DFT results

| Formula | Space group | System | Method | Remark | Result | observed |
|---|---|---|---|---|---|---|
| Ru₂GeSi | Fm-3m | Co_Ru center, 1 in 16 | r²SCAN | - | unit-cell parameter a 5.910 Å; average distance from the dopant site to its 8 nearest neighbors 2.535 Å; relative change in mean atomic volume -0.627 % | - |
| TiSn2PtS8 | P-3m1 | In substituting for Sn, 1 in 6 | r2SCAN+D3(BJ) | - | unit-cell parameter a 3.586 Å; unit cell dimension c 22.15 Å; average distance from the dopant site to its 6 nearest neighbors 2.585 Å; relative change in mean atomic volume -2.123 % | - |
| Cd₂As₃I | C2/c | Se_I center, 25% Se | r²SCAN | - | unit-cell parameter a 8.481 Å; b-axis length 9.673 Å; unit cell dimension c 7.947 Å; average distance from the dopant site to its 2 nearest neighbors 2.667 Å; relative change in mean atomic volume -2.408 % | - |
| Cu₃Nb₂O₈ | P-1 | - | r²SCAN | not the ground state | unit-cell parameter a 5.184 Å; b-axis length 5.468 Å | a = 5.186, b = 5.487, c = 6.018 Å (triclinic, 300 K, neutron powder diffraction, on the paper's own axes) |
| hexagonal Gd2O3 | P-3m1 | - | GGA-PBEsol | - | unit-cell parameter a 3.705 Å; unit cell dimension c 5.834 Å | - |
| MgLaSn | P31m | - | r²SCAN | - | unit-cell parameter a 7.966 Å; unit cell dimension c 4.674 Å | - |
| Sc₃GaAlN₅ | R3m | - | r²SCAN | - | unit-cell parameter a 3.102 Å; unit cell dimension c 37.47 Å | - |
| chalcopyrite magnesium silicon diphosphide | - | Sc_Mg center, 1 in 16 | r²SCAN | - | unit-cell parameter a 5.742 Å; unit cell dimension c 10.14 Å; average distance from the dopant site to its 4 nearest neighbors 2.583 Å; relative change in mean atomic volume 0.147 % | - |
| Ba₂Pt₃PdZn₄ | P-4m2 | - | r²SCAN | - | unit-cell parameter a 4.454 Å; unit cell dimension c 10.43 Å | - |
| La₃Rh₄Ga₂ | C2/m | - | r²SCAN | - | unit-cell parameter a 10.44 Å; b-axis length 4.235 Å; unit cell dimension c 8.663 Å; calculated density 8.454 g cm⁻³; mean nearest-neighbour distance 2.673 Å; β angle of the conventional unit cell 97.18 degrees | - |
| D024 TiPt₃ | P6₃/mmc | Ag_Ti center (site 1 of 2), 1 in 8 | r²SCAN | - | unit-cell parameter a 5.553 Å; unit cell dimension c 9.079 Å; average distance from the dopant site to its 12 nearest neighbors 2.813 Å; relative change in mean atomic volume 0.527 % | - |
| ε-indium(II) selenide | - | Zn_In center (site 2 of 2), 1 in 16 | r2SCAN+D3(BJ) | - | unit-cell parameter a 4.028 Å; unit cell dimension c 16.48 Å; average distance from the dopant site to its 4 nearest neighbors 2.512 Å; relative change in mean atomic volume -2.083 % | - |
| Pd₆Ge₂Sb | P31m | Ga_Sb center, 1 in 6 | r²SCAN | - | unit-cell parameter a 6.975 Å; unit cell dimension c 3.366 Å; average distance from the dopant site to its 9 nearest neighbors 2.598 Å; relative change in mean atomic volume -0.855 % | - |
| YSb₄Te₇ | P-3m1 | Mn_Sb center (6-fold site), 1 in 12 | rVV10 | - | unit-cell parameter a 4.404 Å; unit cell dimension c 24.05 Å; average distance from the dopant site to its 6 nearest neighbors 2.951 Å; relative change in mean atomic volume -1.847 % | - |
| RuAl₂ | I4/mmm | Hf_Ru center, 1 in 9 | r²SCAN | - | unit-cell parameter a 3.162 Å; unit cell dimension c 8.526 Å; average distance from the dopant site to its 14 nearest neighbors 2.863 Å; relative change in mean atomic volume 3.550 % | - |
| B₂PSb | R3m | Si_P center (site 2 of 2), 1 in 18 | r²SCAN | - | unit-cell parameter a 3.471 Å; unit cell dimension c 34.16 Å; average distance from the dopant site to its 4 nearest neighbors 2.095 Å; relative change in mean atomic volume 0.041 % | - |
| MgSc₂Zn | P4/mmm | - | r²SCAN | - | unit-cell parameter a 3.393 Å; unit cell dimension c 7.269 Å; calculated density 3.563 g cm⁻³; mean nearest-neighbour distance 2.949 Å; separation of the closest pair of atoms 2.884 Å | - |
| KOsOBr₄ | - | sheet | r²SCAN | - | unit-cell parameter a 3.682 Å; b-axis length 7.802 Å; z_max − z_min of the atomic positions 3.580 Å | - |
| yttrium oxyorthogermanate | C2/c | Cu_Ge center, 1 in 4 | r²SCAN | - | unit-cell parameter a 14.92 Å; b-axis length 6.788 Å; unit cell dimension c 10.41 Å; average distance from the dopant site to its 4 nearest neighbors 1.810 Å; relative change in mean atomic volume -1.259 % | - |
| tetragonal scheelite bismuth vanadium tetraoxide | I4₁/a | Co_Bi center, 1 in 4 | r²SCAN | - | unit-cell parameter a 5.034 Å; unit cell dimension c 11.80 Å; average distance from the dopant site to its 8 nearest neighbors 2.432 Å; relative change in mean atomic volume -1.931 % | - |
| Co₃Ni₃Cu | R3m | Pd_Co center (next to 9 Co and 3 Ni), 16.7% Pd | GGA-PBEsol | - | unit-cell parameter a 2.490 Å; unit cell dimension c 42.61 Å; average distance from the dopant site to its 12 nearest neighbors 2.560 Å; relative change in mean atomic volume 3.574 % | - |
| Pd3Te8 | R-3 | Sn substituting for Pd, 1 in 9 | r²SCAN | - | unit-cell parameter a 9.600 Å; unit cell dimension c 10.91 Å; average distance from the dopant site to its 6 nearest neighbors 3.021 Å; relative change in mean atomic volume 3.056 % | - |
| monoclinic zinc diarsenide | - | - | HSE | - | unit-cell parameter a 9.313 Å; b-axis length 7.746 Å; unit cell dimension c 8.060 Å; calculated density 5.037 g cm⁻³; mean nearest-neighbour distance 2.433 Å; β angle of the conventional unit cell 102.5 degrees | a = 9.287, b = 7.691, c = 8.01 Å (X-ray diffraction, on the paper's own axes), density = 4.94 g/cm³ (monoclinic) |
| Ag2In2SeTe3 | C2 | I substituting for Te (site 1 of 2), 8.33% I | r²SCAN | - | unit-cell parameter a 14.16 Å; b-axis length 6.465 Å; unit cell dimension c 6.444 Å; average distance from the dopant site to its 4 nearest neighbors 3.064 Å; relative change in mean atomic volume 1.706 % | - |
| LiNbO3-type LiReO₃ | - | - | r²SCAN | - | unit-cell parameter a 5.059 Å; unit cell dimension c 13.49 Å; calculated density 8.036 g cm⁻³; mean nearest-neighbour distance 1.940 Å; separation of the closest pair of atoms 1.921 Å | a = 5.092, c = 13.403 Å (LiNbO3 type, neutron powder diffraction) |
| ScGa3Al3N7 | Cm | - | r²SCAN | - | unit-cell parameter a 10.54 Å; b-axis length 3.174 Å; unit cell dimension c 9.549 Å | - |
| Bi2Sb2STe5 | P2/m | - | r2SCAN+D3(BJ) | - | unit-cell parameter a 7.377 Å; b-axis length 4.272 Å; unit cell dimension c 10.54 Å; calculated density 6.847 g cm⁻³; mean nearest-neighbour distance 3.013 Å; β angle of the conventional unit cell 103.5 degrees | - |
| Mg₂PdZn₅ | I4/mmm | - | r²SCAN | doubtful: the k-mesh, or the interpolation on it, may be too coarse | unit-cell parameter a 5.460 Å; unit cell dimension c 8.171 Å | - |
| tantalum monoarsenide | I4₁md | In_Ta center, 1 in 18 | r²SCAN | - | unit-cell parameter a 3.461 Å; unit cell dimension c 11.75 Å; average distance from the dopant site to its 6 nearest neighbors 2.727 Å; relative change in mean atomic volume 1.341 % | - |
| Cd4STe3 | Amm2 | As substituting for Te (site 2 of 2), 1 in 12 | r²SCAN | - | unit-cell parameter a 4.471 Å; b-axis length 9.026 Å; unit cell dimension c 12.72 Å; average distance from the dopant site to its 4 nearest neighbors 2.587 Å; relative change in mean atomic volume -1.543 % | - |
| β-zinc diphosphide | P2₁/c | Ag_Zn center (site 2 of 2), 1 in 16 | r²SCAN | - | unit-cell parameter a 8.887 Å; b-axis length 7.279 Å; unit cell dimension c 7.481 Å; average distance from the dopant site to its 4 nearest neighbors 2.462 Å; relative change in mean atomic volume 0.427 % | - |
| KAgCdSe2 | P-1 | - | GGA-PBEsol | - | unit-cell parameter a 5.662 Å; b-axis length 7.045 Å; unit cell dimension c 7.282 Å | - |